Computed values

## ilmenite-type MgGeO3 (R-3)
revPBE results
volume: 11 Å³/atom
experiment: volume = 9.67 Å³/atom (diffraction)

## ordered Hg0.5Zn0.5Se0.5Te0.5 (#160), +2% uniaxial deformation along [11-20]
Stillinger-Weber (force field) results
volume: 28 Å³/atom

## Si6C5Ge (#8), external pressure of 8 GPa
PBE results
volume: 11 Å³/atom

## InB2N3 (#167)
vdW-DF2 results
volume: 13 Å³/atom

## HfTaSi4 (hafnium tantalum silicide) (#51)
LDA results
volume: 15 Å³/atom

## ordered Zr0.25Ti0.75O2 (#115), external pressure of 12 GPa
PBE results
volume: 12 Å³/atom

## LaYO3 (P3m1), +3% biaxial strain in the (10-10) plane
PBE results
volume: 16 Å³/atom

## InI (indium iodide) (#225)
PET-OMAD-S (machine-learned potential) results
volume: 39 Å³/atom
experiment: InI (Cmcm): volume = 37.20 Å³/atom (diffraction)